According to r²SCAN+rVV10, Li2Mg22N7F25 (Amm2) has a net spin moment of 0.00 μB/atom.

According to r2SCAN, strontium platinum oxide (Sr2PtO4) (Pbca, no. 61) (elements: metals) has a minimum site-exchange energy of two unlike atoms of 4.85 eV.

According to r²SCAN+U, NaYMgWO6 (P21) has a G of 78 GPa and an E of 196 GPa.

According to learned potential, on a structure that it relaxed and DFT didn't, the (001) surface of KSc8Zr12C16S2Cl6 (C2/m) (slab: large) has a hydrogen adsorption energy predicted by a machine-learning interatomic potential on a structure optimised by the potential rather than by DFT of -0.28 eV.

At the r2SCAN level, Sc5Ir3 intermetallic (P63/mcm, no. 193) shows a net spin moment of 0.00 μB/atom.

At the r²SCAN+rVV10 level, Te16O33 (P1, no. 1) shows a calculated Eg of 3.26 eV.

At the HSE06 level, CaBi2O6 (P-31m) shows a calculated Eg of 2.82 eV.

At the r2SCAN level, Au4Al3 intermetallic (I4/mmm, no. 139) shows a mass per unit volume of 12.49 g/cm3, an energy relative to the most stable decomposition products of 21 meV/atom, a cohesive energy of 3.85 eV atom⁻¹ and a density of states at the Fermi energy of 0.14 per eV per atom.

At the r²SCAN+rVV10 level, Zr2N2Po (P21/m, no. 11) shows an average volume per atom of 18.9 Å³ per atom.

At the r²SCAN+rVV10 level, rubidium lutetium fluoride (Rb3LuF6) (Ia-3, no. 206) shows an average volume per atom of 21.6 Å³ per atom.

According to r2SCAN, hafnium titanium carbide (HfTi5C4) (C2/m, no. 12) has a K0 of 180 GPa.

Experiment gives Ba2SiO4 (Pnma) a volume of 15.84 Å³/atom (diffraction). At the r2SCAN level, Ba2SiO4 (dibarium silicate) (P63, no. 173) shows an average volume per atom of 16.3 Å³ per atom.

According to r²SCAN+rVV10, the (0001) surface of K2Ba4C12H7 (P-3m1, no. 164) has an E_surf of 0.23 J/m2.

According to r²SCAN+rVV10, ScSb3O6(PO4)2 (R-3m, no. 166) has an average volume per atom of 13.0 Å³ per atom.

According to r2SCAN, Sr16Ta7MoO24N7F (Pm, no. 6) has an average volume per atom of 14.8 Å³ per atom.

At the r²SCAN+rVV10 level, calcium tin selenide (CaSnSe2) (I41/amd, no. 141) shows a ΔHf of -1.38 eV atom⁻¹.